rock salt BrRb (Fm-3m)
functional: r2SCAN
energy of formation: -1.99 eV per atom
experimental value: formation enthalpy = -389.2 kJ/mol (298 K)

jalpaite Ag₃CuS₂
functional: PBE0
computed least direct gap: 1.69 eV
experimental value: optical gap = 1.05 eV (at room temperature, by diffuse reflectance, on a powder)

Cs₂HgS₈Sn₃ (P2₁2₁2₁)
functional: RPBE
remark: it relaxed far from the starting structure
volume: 39.5 Å³ per atom
experimental value: volume = 30.25 Å³/atom (293 K, diffraction)

rock salt CZr (Fm-3m)
functional: BLYP
lattice constant a: 4.761 Å
experimental value: a = 4.692 Å

B20 CoSi
functional: RPBE
lattice constant a: 4.458 Å
experimental value: a = 4.447 Å (FeSi type (B20), X-ray diffraction)

L12 FePd₃
functional: OFR2
spin moment of Fe: 3.38 μB
spin moment of Pd: 0.36 μB
experimental value: ordered moment = 2.72 μB (Cu3Au type, for Fe, ordered state), ordered moment = 0.51 μB (Cu3Au type, for Pd, ordered state)

BaSn₅ (P6/mmm)
functional: r2SCAN+D4
longitudinal speed of sound: 3.02 km/s
transverse speed of sound: 1.52 km/s
Debye temperature: 159 K
experimental value: Debye temperature = 182.5 K (hexagonal, AlB2-derived variant, single crystal, calorimetric, relaxation heat capacity)

antifluorite K₂Te
functional: HSE06+D3
computed least direct gap: 3.22 eV

BiCuOSe (P4/nmm), on the r2SCAN structure
functional: TASK
computed band gap: 0.95 eV
experimental value: band gap = 0.8 eV (tetragonal ZrCuSiAs type, powder, 300 K, UV-Vis diffuse reflectance)

Cl₃Zr (P6₃/mcm)
functional: B3LYP
remark: it relaxed far from the starting structure; in its own antiferromagnetic order
net moment: 0.00 μB per atom

diopside (CaMgO₆Si₂) (C2/c)
functional: B3LYP
volume: 11.3 Å³ per atom
experimental value: volume = 10.98 Å³/atom (diffraction)

half-Heusler CoHfSb (F-43m)
functional: HSE06+D3
energy of formation: -0.71 eV per atom

monoclinic KO₈W₂Yb
functional: r2SCANh
computed least direct gap: 3.31 eV

chalcocyanite (CuO₄S)
functional: HSEsol
volume: 11.1 Å³ per atom
experimental value: volume = 11.30 Å³/atom (diffraction)

pyrite-type RuS₂ (Pa-3)
functional: HSE06+D3
volume: 14.2 Å³ per atom
experimental value: volume = 14.72 Å³/atom (diffraction)

CdSe₄SnTl₂ (I-42m)
functional: r2SCANh
computed least direct gap: 1.47 eV
experimental value: band gap = 1.32 eV (300 K, optical absorption)

tetragonal F₂Zn
functional: revPBE
electronic permittivity: 2.53

rock salt TeTm, 4f electrons in the valence
functional: BLYP
TO phonon at Γ: 99.1 cm⁻¹
experimental value: zone-centre TO phonon = 115 cm⁻¹ (IR reflectivity)

CaB₃O₃(OH)₅·4H₂O (P2₁/c)
functional: RPBE
remark: it relaxed far from the starting structure
lattice constant a: 8.609 Å
lattice constant b: 12.845 Å
lattice constant c: 11.031 Å
cell angle β: 112.59 degrees

AsI₃ (R-3), on the r2SCAN+rVV10 structure
functional: DD-r2SCANH with spin-orbit coupling
computed least direct gap: 2.87 eV

Os₂Si₃ (Pbcn)
functional: HSE06
lattice constant a: 11.129 Å
lattice constant b: 8.937 Å
lattice constant c: 5.569 Å
experimental value: a = 11.094, b = 8.927, c = 5.551 Å (diffraction, on the paper's own axes)

NH4Cl (P-43m)
functional: revTPSS
volume: 9.6 Å³ per atom

Cu₂NiSn (Fm-3m)
functional: revPBE
energy of formation: 0.06 eV per atom
experimental value: Cu2NiSn (alloy, Fm-3m): formation enthalpy = -56.39 kJ/mol (298 K, tin solution drop calorimetry)

312 MAX phase C₂GeTi₃
functional: PBE+D3
energy of formation: -0.91 eV per atom